First-principles data

Within HSE06, Al(CN2)F [Pmmm] is found to have a magnetic moment of 0.00 μB per atom.
Within DD-r2SCANH with spin-orbit coupling, NaCa2IO6 [P21/c] is found to have a calculated band gap of 6.69 eV.
NaH2S(SeH) [Cc] was studied in r²SCAN, where its electronic permittivity by r2SCAN equals 3.09.
Li2NiSn2 [I41/amd] was studied in r²SCAN, where its density equals 5.73 g/cm³, its energy above competing phases equals -3 meV/atom, its cohesive energy equals 3.20 eV/atom and its states at Fermi level equals 0.38 per eV per atom.
Within r²SCAN, ScRh3Be [Pm-3m] is found to have a formation energy of -0.52 eV per atom.
BaSrNF [R3m] was studied in r²SCAN, where its static dielectric constant equals 30.8.
NaAsS2 [Cc] was studied in HSE06, where its calculated least direct gap equals 2.19 eV. In the lab, NaAsS2 (P21/c) shows a band gap of 2.23 eV.
Within r2SCAN+rVV10, Ba2GeSe4 [P21/m] is found to have a density of 5.13 g/cm³, an energy above competing phases of -47 meV/atom and a cohesive energy of 4.36 eV/atom.
Within a learned potential, at 300 K with vibrations, on a structure that the potential relaxed and DFT didn't, TbNi2P2 [I4/mmm] is found to have a volume at 300 K with vibrations by a learned potential of 14.06 Å³ per atom. As measured, TbNi2P2 (I4/mmm) has a volume of 14.01 Å³/atom (diffraction).
Within r2SCAN+rVV10, ε-FeO(OH) is found to have a density of 4.53 g/cm³, an energy above competing phases of 5 meV/atom and a cohesive energy of 4.72 eV/atom. Measurements on FeO(OH) (α, goethite, Pnma) find a density of 4.26 g/cm³.
SrMgPF [P4/nmm] was studied in r²SCAN, where its formation energy equals -2.29 eV per atom.
Within r²SCAN, SrLu2S4 [Pnma] is found to have a formation energy of -2.41 eV per atom.